DFT results

W2SSe3, sheet, +1.6% uniaxial strain in its plane, at right angles to a shortest lattice vector / TPSS / electron effective mass m* 0.36 m₀
WSTe (P-6m2), -1.2% biaxial strain in the (0001) plane / PBE+D3(BJ) / (0001) out-of-plane strain 0.461 %
W2Mo2S3Te5 (No. 6), +1.5% uniaxial strain along [100], other dimensions held / HSE06@PBE / calculated lowest direct band-gap energy E_dir 1.284 eV
frohbergite (FeTe2) / PBE / ΔH_f -0.18 eV/atom [measured: formation enthalpy -17.2 kcal/mol (298 K)]
BaHfN2 (barium hafnium nitride) (No. 160), +2.4% biaxial strain in the (0001) plane, other dimensions held / PBEsol / static k value 12.7
InSbSe3 (R3m), +0.75% biaxial strain in the (0001) plane / r²SCAN+D3(BJ) / wavenumber of the lowest-lying optical phonon at the Brillouin zone centre (negative if imaginary) 43.96 cm⁻¹
Fe2CoCu (Pmmm) / PBEsol / cell volume per atom 11.0 Å³ per atom
SrCrB3O7 (Cmme) / PBE+U / cell volume per atom 9.4 Å³ per atom
cubic perovskite CsSrF3 / r2SCAN / cell volume per atom 21.8 Å³ per atom
HfVWC2 (hafnium vanadium tungsten carbide) (No. 160) / PET-OMAD-S (machine-learned potential) / bulk modulus 234 GPa
Y2PbSnO6 (R-3) / MACE-MPA-0 (machine-learned potential) / ΔH_f -2.53 eV/atom
SnSi3C4 (No. 156), -3% biaxial strain in the (0001) plane / PBEsol / lattice parameter a 3.099 Å / unit-cell parameter c 10.63 Å / calculated density 4.713 g/cm³ / mean nearest-neighbour (NN) spacing 1.893 Å / shortest Si nearest-neighbour distance 1.839 Å / longest Si bond length in the first coordination shell 1.898 Å
rock-salt TiN (Fm-3m), -0.75% uniaxial strain along [110] / PBEsol / cell volume per atom 9.3 Å³ per atom [measured: unstrained TiN (Fm-3m): volume 9.51 Å³/atom (diffraction)]
Li4TeO5 (No. 2), -4.5% biaxial strain in the (010) plane, other dimensions held / PBEsol / mean nearest-neighbour (NN) spacing 1.924 Å / shortest Li nearest-neighbour distance 1.925 Å / longest Li bond length in the first coordination shell 2.449 Å
WTaSe3Te (No. 156) / PBE+D3(BJ) / ΔH_f -0.55 eV/atom
Ca2Cu intermetallic (No. 62), +3.6% uniaxial strain along [100], other dimensions held / PBEsol / density of electronic states g(E) within roughly 0.4 eV on either side of the Fermi level 0.785 states/eV per atom / strain energy E_s 3.219 meV atom⁻¹